[DFT-HSE06] Cs3RhF6 [R-3]: average volume per atom = 22 A^3/atom
[DFT (LDA)] Kr (krypton) [P6_3/mmc]: average volume per atom = 38 A^3/atom
[DFT (LDA)] Cd7Sn2 [P-31m], on the lattice of In7Sn2: density of electronic states g(E) within roughly 0.2 eV on either side of the Fermi level = 0.410 states/eV per atom
[PET-MAD-S 1.6 (machine-learned potential)] InTe (indium monotelluride) [Fm-3m], at 1.5 GPa: average volume per atom = 29 A^3/atom; vs experiment: InTe (Fm-3m) at ambient pressure: volume = 29.22 Å³/atom (diffraction)
[DFT-HSE06] LiAg2TaSe4 [I-4], -4.5% uniaxial strain along [100] (remark: doubtful): hole effective mass m_h* harmonically averaged over directions = 1.287 m_e
[PBEsol+SOC] Dy2BiO2 [I4/mmm], at 10 GPa: density of electronic states g(E) within roughly 0.2 eV on either side of the Fermi level = 2.111 states/eV per atom, highest spin magnetic moment among all atomic sites = 4.677 μ_B, largest magnitude of the atomic orbital moment μ_L = 2.829 μ_B
[DFT-r2SCAN] NbNi4 [R-3m]: compression modulus = 189 GPa
[HSE06+D3(BJ)] C3H3P7S3 [P-1]: average volume per atom = 16 A^3/atom
[DFT (LDA)] CsBrF6 [R-3m]: E_form = -1.8 eV/atom
[DFT-PBEsol] Cu12Zn3Sn [P4/mmm]: average volume per atom = 12 A^3/atom
[HSE06+BSE] 2H-tungsten ditelluride, at 3 GPa: median photon energy hν for optical transitions = 3.305 eV
[DFT-r2SCAN] Ta11Cr [Cmmm], +2.4% biaxial strain in the (001) plane: average volume per atom = 18 A^3/atom
[PET-OMat-S (machine-learned potential)] MnCo3 [P-6m2]: lowest zone-center optical phonon frequency (negative if imaginary) = 120.3 cm⁻¹
[DFT-PBEsol] CaMnAu2 [Fm-3m]: density of electronic states g(E) within roughly 0.2 eV on either side of the Fermi level = 0.568 states/eV per atom, mean Fermi speed = 6.559 10⁵ m/s, degree of spin polarisation around E_F = -37.05 %, highest spin magnetic moment among all atomic sites = 4.037 μ_B
[MACE-MPA-0 (machine-learned potential)] Zr27O49 [P3m1], +0.8% biaxial strain in the (11-20) plane: elastic strain energy = 1.267 meV per atom, direction-averaged in-plane stress σ_ip (positive for tension) = 2.087 GPa
[DFT-r2SCAN] YBiC3N6 [Cm] (remark: doubtful): m_e* = 0.79 m_e
[DFT-HSE06] RbGeCl3 (rubidium germanium chloride) [R-3]: density ρ = 2.234 g/cm^3, mean nearest-neighbour distance = 2.547 Å, cell length a = 8.035 Å, lattice parameter c = 21.09 Å, average Ge-site bond length (6 nearest neighbors) = 2.988 Å
[TM] SrHgIn3 [I4mm]: density of electronic states g(E) within roughly 0.2 eV on either side of the Fermi level = 0.262 states/eV per atom
[MACE-MPA-0 (machine-learned potential)] Cs2SnO2 [P-1]: compression modulus = 18 GPa
[DFT-PBEsol] BaMgAg2P2O8 [P-3]: average volume per atom = 12 A^3/atom
[DFT-HSE06] Sb2O3 (antimony(III) oxide) [P6_3mc]: calculated energy gap = 1.6 eV; vs experiment: Sb2O3 (Fd-3m): optical gap = 4.0 eV (roughly, for indirect transitions, at an unstated temperature, by optical measurements)
[DD-r²SCANH] InGa2Al3As6 [P3m1], -1.6% uniaxial strain along [11-20]: calculated energy gap = 1.4 eV
[TM] Nb2AgO6 [P-1] (remark: doubtful: a missing or small moment may come from starting with too little spin, or none): density of electronic states g(E) within roughly 0.2 eV on either side of the Fermi level = 0.288 states/eV per atom
[PET-OMat-S+D3(BJ) (machine-learned potential)] Sc4In3N7 [I4/mmm], I4/mmm order with 57% unlike pairs: lowest zone-center optical phonon frequency (negative if imaginary) = 79.12 cm⁻¹